Simulation summary

formula & space group & system & experiment & theory & remark & result \\
\hline
CaCdSe₂ & R-3m, no. 166 & - & - & r2SCAN+rVV10 & - & net magnetization 0.00 μ_B/atom \\
Ba₄Bi₂NbO₁₂Y & P2/m, no. 10 & gap: G0W0 & - & G₀W₀@r2SCAN & - & theoretical smallest direct gap from G₀W₀, neglecting the electron–hole interaction 2.88 eV \\
pyrite-type As₂Ni & Pa-3, no. 205 & temperature: 600, bands: hse06, doping: 21 & - & Boltzmann transport at a constant relaxation time (r2SCAN's bands fitted to HSE06's, with spin-orbit coupling) & - & thermopower at 600 K for electron doping of 10²¹ cm⁻³ within the constant scattering time approximation 12 uV/K; electron transport effective mass at 600 K and a carrier density of 10²¹ cm⁻³ 0.51 m_0; complexity factor N_v*K* for n-type doping of 10²¹ carriers/cm³ at 600 K 3.8; Seebeck coefficient at 600 K and a hole concentration of 10²¹ cm⁻³ in the constant relaxation time approximation 51 uV/K; m*_cond (p = 10²¹ cm⁻³, T = 600 K) 0.28 m_0; complexity factor N_v*K* for p-type doping of 10²¹ carriers/cm³ at 600 K 14.9 \\
LuN₂Ti & R-3m, no. 166 & - & - & r²SCAN & - & crystallographic density D_x 9.29 g/cm^3; energy relative to competing phases 86 meV per atom; E_coh per atom 6.54 eV per atom; Fermi-level density of states 0.34 per eV per atom \\
Ca₃O₄V & Pm-3m, no. 221 & temperature: 300 & - & r2SCAN+U & - & 4ph share of the scattering rate of heat-carrying phonons (r2SCAN+U, 300 K) 14 %; thermal-conductivity-weighted median phonon mean free path Λ_50 at 300 K (Boltzmann transport, r2SCAN with Hubbard U) 177.3 nm \\
Cd₂Se₂SiTe₂ & C2, no. 5 & - & - & DD-RSH-CAM with spin-orbit coupling & - & theoretical E_gap 1.79 eV \\
C₃ScZr₂ & C2/m, no. 12 & - & - & r²SCAN & - & crystallographic density D_x 5.29 g/cm^3; energy relative to competing phases 190 meV per atom; E_coh per atom 7.05 eV per atom; Fermi-level density of states 0.35 per eV per atom \\
CaNi2O4 & P2/c & - & - & r²SCAN & - & net magnetization 0.00 μ_B/atom \\
10H-CSi & P3m1, no. 156 & - & CSi (3-layer polytype, F-43m): highest zone-centre phonon = 795 cm⁻¹ (Raman) & r²SCAN & without LO-TO splitting & top zone-centre optical mode 965 cm^-1 \\
Cs2Co2PtTe6 & P21/c & temperature: 300 & - & Boltzmann equation in r2SCAN & - & Tr(κ_L)/3 (r2SCAN, T = 300 K) 0.84 W/(m K); minimum principal component of κ_ph(300 K) from the BTE at the r²SCAN level 0.40 W/(m K); κ_L,max/κ_L,min at 300 K (r2SCAN, BTE) 2.87; average phonon broadening relative to mode frequency at 300 K from the BTE with the r2SCAN functional 2.50 %; wave-like tunneling fraction of the lattice thermal conductivity at 300 K from the Boltzmann transport equation with r2SCAN 14.00 % \\
ScTiCoZn & F-43m & - & - & r²SCAN & - & mean linear thermal expansion coefficient at 300 K within the full quasi-harmonic approximation (r2SCAN) 10.6 ppm/°C; proportion of the positive part of the thermal expansion coefficient α at 300 K cancelled by phonons with Grüneisen parameter γ < 0, from the r2SCAN functional 0.00 %; estimated high-temperature product of volumetric thermal expansion coefficient and isothermal bulk modulus (r2SCAN) 3.41 MPa/K \\
Hf₂N₅Ti₂Zr & I4/mmm, no. 139 & spin-orbit: if heavy & - & Eliashberg theory (on r2SCAN's linear response, with PBEsol's spin-orbit correction) & - & coherence length ξ of the defect-free superconductor from r2SCAN, with any correction for spin-orbit interaction 25 nm; r2SCAN pairing gap variation over the Fermi surface, with spin-orbit correction if any 70 %; λ⟨ω²⟩ (r2SCAN, with any SOC correction) 1079 meV² \\
ScSe₂ & C2/m, no. 12 & - & - & derived from AMSET without the carriers' screening of phonons (r2SCAN's bands fitted to HSE06's, with spin-orbit coupling), and from the phonons' Boltzmann equation (r2SCAN) & - & n-type zT_max at 900 K with κ_lat extrapolated from 300 K 0.47 \\
GaN₃V₄ & P6₃/mmc, no. 194 & spin-orbit: if heavy & - & r²SCAN & - & logarithmic moment ω_log of the Eliashberg spectral function at the r2SCAN level, after any spin-orbit correction 31.7 meV; intrinsic London penetration depth from r²SCAN, with any correction for spin-orbit coupling 102 nm; coherence length ξ of the defect-free superconductor from r2SCAN, with any correction for spin-orbit interaction 50 nm; r2SCAN pairing gap variation over the Fermi surface, with spin-orbit correction if any 44 %; λ⟨ω²⟩ (r2SCAN, with any SOC correction) 903 meV² \\
AcBi₂ & P-1, no. 2 & - & - & r2SCAN+rVV10 & - & net magnetization 0.00 μ_B/atom \\
Na₂PdS₂ & Cmc2₁, no. 36 & - & - & r²SCAN & - & theoretical E_gap 1.19 eV \\